Computed values

monoclinic C6H6N2O4S [Cc], at 3 gigapascals by r2SCAN+D3(BJ) => average volume per atom 8.8 Å³ per atom; vs experimental value: C6H6N2O4S (Cc) at ambient pressure: volume = 10.65 Å³/atom (291 K, diffraction)
trigonal indium lead gallium fluoride (InPbGaF6) [P312] by HSE06 => strong-absorption onset (α = 10 μm⁻¹) 4.386 eV, R(589 nm) 6.903 %, index of refraction at 589 nm 1.713, k (589 nm) 0.000, index of refraction at 193 nm 1.854, k (193 nm) 0.667